Computed values

trigonal NbMoN (space group P3m1); PET-OMat-S (machine-learned potential); cell volume per atom: 13.3 Å³/atom
cubic ScNi₂Al (space group Fm3̄m); LDA; cell volume per atom: 12.9 Å³/atom
rhombohedral ZrNbC (space group R3m); r²SCAN; cell volume per atom: 15.6 Å³/atom
hexagonal lanthanum oxysulfide (space group P3̄m1), pressurized to 4 GPa; PBEsol; cell volume per atom: 18.6 Å³/atom; vs experiment: La2O2S (P-3m1) at ambient pressure: volume = 19.70 Å³/atom (diffraction)
hexagonal RuMg (space group P6̄m2); PBEsol; cell volume per atom: 15.0 Å³/atom
B2 ScRu; r²SCAN; cell volume per atom: 16.4 Å³/atom; vs experiment: volume = 16.43 Å³/atom (diffraction)
cubic ZrPtGe (space group F4̄3m), pressurized to 12 GPa; PET-OMAD-S (machine-learned potential); cell volume per atom: 18.0 Å³/atom; vs experiment: ZrPtGe (Pnma) at ambient pressure: volume = 16.91 Å³/atom (295 K, diffraction)
half-Heusler YNiSb; LDA; cell volume per atom: 19.9 Å³/atom; vs experiment: volume = 20.96 Å³/atom (diffraction)
diamond cubic Si (space group Fd-3m); r²SCAN; cell volume per atom: 20.1 Å³/atom; vs experiment: volume = 20.02 Å³/atom (298 K, diffraction)
cubic antiperovskite Na₃OCl, +0.5% isotropic strain within the (001) plane; PBEsol; cell volume per atom: 18.2 Å³/atom; vs experiment: unstrained Na3OCl (Pm-3m): volume = 18.18 Å³/atom (diffraction)
Ni2In-type magnesium stannide; PET-OMAD-S (machine-learned potential); cell volume per atom: 22.4 Å³/atom; vs experiment: Mg2Sn (Fm-3m): volume = 25.73 Å³/atom (diffraction)
hexagonal potassium antimonide; BLYP+D3(BJ); cell volume per atom: 39.5 Å³/atom; vs experiment: volume = 42.02 Å³/atom (diffraction)
cubic MgO (magnesium oxide) (space group Fm3̄m); PET-OMat-S+D3(BJ) (machine-learned potential); cell volume per atom: 9.3 Å³/atom; vs experiment: volume = 9.35 Å³/atom (300 K, diffraction)
NaIn (space group Fd-3m), +1.2% biaxial strain in the (001) plane; r²SCAN; cell volume per atom: 24.9 Å³/atom; vs experiment: unstrained NaIn (Fd-3m): volume = 24.63 Å³/atom (diffraction)
Zr2N2S (space group P-3m1); PET-OMAD-S (machine-learned potential); cell volume per atom: 14.2 Å³/atom; vs experiment: volume = 14.43 Å³/atom (diffraction)
gamma-titanium aluminide (space group P4/mmm); PET-OMAD-S (machine-learned potential); cell volume per atom: 15.8 Å³/atom
A15 V₃Sn; PBEsol; cell volume per atom: 14.7 Å³/atom; vs experiment: volume = 15.23 Å³/atom (diffraction)
cubic La₄PSe₃ (space group Pm3̄m); PBEsol; cell volume per atom: 27.1 Å³/atom
bromellite (beryllium oxide), -1% isotropic strain within the (0001) plane; MACE-MPA-0 (machine-learned potential); cell volume per atom: 7.0 Å³/atom; vs experiment: unstrained BeO (P63mc): volume = 6.90 Å³/atom (diffraction)
trigonal Pd₂In₃ (space group P3̄m1); r²SCAN; cell volume per atom: 20.0 Å³/atom
trigonal Pb₂CdS₂Se (space group P3̄m1); LDA; cell volume per atom: 23.7 Å³/atom
antifluorite sodium telluride, pressurized to 2 GPa; AM05; cell volume per atom: 29.8 Å³/atom; vs experiment: Na2Te (Fm-3m) at ambient pressure: volume = 32.42 Å³/atom (diffraction)
AlCu (space group R-3m); PBE; cell volume per atom: 13.7 Å³/atom; vs experiment: AlCu (C2/m): volume = 14.03 Å³/atom (diffraction)
rhombohedral KAsF₆ (potassium hexafluoroarsenate) (space group R3̄m); MACE-MPA-0 (machine-learned potential); cell volume per atom: 16.1 Å³/atom; vs experiment: volume = 14.11 Å³/atom (diffraction)
trigonal TiSiC₂ (space group P3m1), under uniaxial strain of +0.75% in the [112̄0] direction; PBEsol; cell volume per atom: 11.5 Å³/atom
trigonal InAuPdSb (space group P3m1); PW91; cell volume per atom: 22.0 Å³/atom
cubic CaF₂ (calcium fluoride) (space group Fm3̄m); LDA; cell volume per atom: 12.6 Å³/atom; vs experiment: volume = 13.59 Å³/atom (298 K, diffraction)
defect chalcopyrite mercury gallium telluride (space group I4̄); PBE; cell volume per atom: 33.6 Å³/atom
Ni2Ga3 (space group P-3m1); r²SCAN; cell volume per atom: 13.6 Å³/atom; vs experiment: volume = 13.89 Å³/atom (diffraction)
hcp zinc, under uniaxial strain of +3.6% in the [112̄0] direction; r²SCAN (remark: doubtful: the k-mesh, or the interpolation on it, may be too coarse); cell volume per atom: 14.4 Å³/atom; vs experiment: unstrained Zn (P63/mmc): volume = 15.21 Å³/atom (diffraction)
B2 MgAg (space group Pm-3m), +0.8% biaxial strain in the (110) plane; PET-OMAD-S (machine-learned potential); cell volume per atom: 17.8 Å³/atom; vs experiment: unstrained MgAg (Pm-3m): volume = 18.16 Å³/atom (diffraction)
trigonal PdTe₂ (palladium ditelluride) (space group P3̄m1), pressurized to 2 GPa; PBEsol; cell volume per atom: 23.3 Å³/atom; vs experiment: PdTe2 (P-3m1) at ambient pressure: volume = 23.90 Å³/atom (113 K, diffraction)